PBEsol gives rhombohedral SrZn3 in R-3m an incompressibility of 47 GPa.
optB88-vdW predicts that rhombohedral Ta4W in R-3m has an average DOS within approximately ±0.2 eV of the Fermi level of 1.088 states/eV per atom.
PBEsol predicts that tetragonal K2TeBr4I2 in I4/m (+3% biaxial strain in the (001) plane, other dimensions held) has a total (electronic + ionic) dielectric constant of 10.9.
HSE06 gives tetragonal Ba4PbO5 in I4 (+2% biaxial strain in the (001) plane) a calculated band gap of 3.50 eV.
TM predicts that hexagonal CrPt5 in P-62m (remark: not the ground state) has a total magnetic moment per atom of 0.43 Bohr magnetons per atom.
vdW-DF2 predicts that hexagonal CaCu2Al3 in P6/mmm has a ΔEf of -0.38 eV/atom.
PBEsol gives monoclinic Rb2NaInI2Cl2 in P2/m a calculated band gap of 2.95 eV.
HSE06 predicts that rhombohedral Ta2Nb3Ge in R-3m has a V/N of 17.7 Å^3/atom.
WC gives tetragonal MgGa2Ge in P4/mmm (remark: doubtful) a Fermi velocity averaged over the Fermi surface of 9.141 10⁵ m/s.
PBEsol gives tetragonal TaNi in P4/nmm a V/N of 14.1 Å^3/atom.
optB86b-vdW predicts that orthorhombic CuZn2Al in Pmmn has a ΔEf of -0.05 eV/atom.
r2SCAN gives monoclinic Au2Ga2Se3Te in C2 a V/N of 25.7 Å^3/atom.
AM05 gives Ag3Al5 in Amm2 an average DOS within approximately ±0.2 eV of the Fermi level of 0.334 states/eV per atom.
HSE06 gives YSc2S3 in P-3m1 a V/N of 18.5 Å^3/atom.
HSE06 gives trigonal Hf2Nb2CN3 in P-3m1 (remark: without LO-TO splitting) an ω_max(Γ) of 732 cm^-1.
As measured, NbSe2 (R3m) has a = 3.45, c = 18.88 Å (3R, phase reported at Nb excess x about 0.11). r2SCAN+D3(BJ) predicts that 3R-NbSe2 (remark: doubtful: two programs disagree under rVV10) has a unit-cell edge length c of 19.15 Å.
PBEsol gives tetragonal Sc2InYN4 in P4mm a c33 of 276.8 GPa, a c44 of 126.2 GPa, a Poisson's ratio νH in the Hill approximation of 0.231, a longitudinal acoustic velocity (polycrystalline average) of 7.624 km/s, a transverse sound velocity vt of the polycrystalline aggregate of 4.509 km/s and a Debye temperature ΘD from the average sound velocity of 643.0 K.
When unstrained PdCoO2 (delafossite, R-3m) is measured, the highest zone-centre phonon is 730 cm⁻¹ (single crystal). vdW-DF2 predicts that delafossite PdCoO2 in R-3m (+1.2% biaxial strain in the (0001) plane) (remark: without LO-TO splitting) has an ω_max(Γ) of 620 cm^-1.
r2SCAN+rVV10+SOC predicts that monoclinic Tl2Pb2S3 in C2/m has a V/N of 27.5 Å^3/atom.
PBEsol predicts that trigonal Cs2LaAgI6 in P-3m1 (remark: without LO-TO splitting) has an ω_max(Γ) of 151 cm^-1.
HSE06 gives tetragonal ordered Sn0.5Si0.5O2 in I-4 (-3.6% uniaxial strain along [100]) a V/N of 17.9 Å^3/atom.
evGW0@r2SCAN gives monoclinic Zn5Se3STe in Cm (-1% biaxial strain in the (001) plane) a calculated band gap of 2.42 eV.
Experiment gives unstrained PtNi3 (Cu3Au type (L1_2), ordered, Pm-3m) a saturation moment per atom of 0.38 μB (annealed, ordered; extrapolated to 0 K). AM05 gives L12 PtNi3 in Pm-3m (-2% biaxial strain in the (110) plane) a total magnetic moment per atom of 0.54 Bohr magnetons per atom.
r2SCAN+D3(BJ) predicts that orthorhombic RbHS in Cmcm (+2% biaxial strain in the (001) plane, other dimensions held) has a calculated band gap of 3.59 eV.